With r²SCAN, we obtain for Mn3FeAl4 (P4/mmm) a shear elastic modulus of 68 GPa and an elastic modulus (E) of 168 GPa.
Calculations on the (100) VCoSb surface (F-43m) with r²SCAN yield a γ_surf of 1.44 J/m2.
Calculations on MgCdZn2Te4 (I-42m) (carriers: electrons) with full matrix elements in PBEsol, on HSE06's bands yield an electron mobility μ_e (full matrix elements) of 870 cm²/Vs.
With r2SCAN0, we obtain for Y2MoO6 (C2/c) a net magnetic moment μ of 0.00 Bohr magnetons per atom.
With r²SCAN, we obtain for the (001) BaW2O6 surface (C2/m) a γ_surf of 0.83 J/m2.
With DD-r2SCANH with spin-orbit coupling, we obtain for Cs2AgNbSe4 (Fddd) a theoretical VBM–CBM gap of 3.49 eV.
Calculations on Cs2Gd4Cu4S9 (C2/m) with harmonic phonons (r2SCAN, with PBEsol's Born charges) yield a r2SCAN wavenumber of the lowest Γ-point optical phonon (negative when imaginary) of 2 cm^-1, a maximum Γ-point phonon frequency ω_max (r²SCAN, no non-analytic term correction) of 321 cm^-1, a lowest wavenumber of the cell-doubling phonons calculated with r2SCAN (negative if imaginary) of -6 cm^-1 and a phonon cutoff frequency from r2SCAN of 326 cm^-1.
With r²SCAN, we obtain for InGaN2 (Pmc2_1) a theoretical smallest valence-to-conduction band separation at the same k-point of 0.85 eV. Measurements on In0.5Ga0.5N (alloy, wurtzite, P63mc) find a band gap of 1.75 eV (film, 295 K, optical absorption).
Calculations on Ba3Fe2Ge4O14 (C2) with r2SCAN+U yield an incompressibility of 91 GPa.
Calculations on ZrMoN (P-62m) with r²SCAN yield a theoretical VBM–CBM gap of 0.00 eV.
Calculations on Zn2As2O7 (C2/c) with r2SCAN+rVV10 yield a net magnetic moment μ of 0.00 Bohr magnetons per atom.
With G0W0@r2SCAN, we obtain for CoAs2O6 (P-31m) (start: r²SCAN) a fundamental gap from single-shot GW on top of r²SCAN of 3.89 eV, a smallest same-spin direct gap from G0W0 on top of r²SCAN of 3.90 eV, a splitting between majority- and minority-spin conduction band minima in r²SCAN-based G0W0 of 0.00 eV and a quasiparticle spin splitting of the VB edge in r²SCAN-based G_0W_0 of 0.00 eV.
Calculations on SrHfSb2 (R-3m) with r2SCAN+rVV10 yield a formation energy per atom of -0.93 eV/atom.
Calculations on ScSb3Te6 (R-3m) with r2SCAN+rVV10 yield an aa component of the lattice thermal conductivity tensor at 300 K (BTE with r2SCAN force constants) of 1.91 W/(m·K), a κ_ph(300 K) parallel to b from the Peierls–Boltzmann equation at the r²SCAN level of 1.91 W/(m·K), a c-axis phonon thermal conductivity κ_ph at T = 300 K (Boltzmann transport equation, r²SCAN meta-GGA) of 0.63 W/(m·K), a mean free path above which phonons carry half of the heat at 300 K (Boltzmann transport, r²SCAN) of 34.3 nm, a r2SCAN-BTE orientationally averaged lattice thermal conductivity at 300 K in the isotopically pure limit of 1.49 W/(m·K) and a r2SCAN BTE 4ph share of heat-carrying phonon scattering at T = 300 K of 6.9 %.
Calculations on 1T-ZrS2 (P-3m1) with r2SCAN+D4 yield a net magnetic moment μ of 0.00 Bohr magnetons per atom.
With r²SCAN, we obtain for Ba3Mn2O8 (R-3m) a volume of 15.6 A^3/atom. In the lab, Ba3Mn2O8 (R-3m) shows a volume of 15.53 Å³/atom (295 K, diffraction).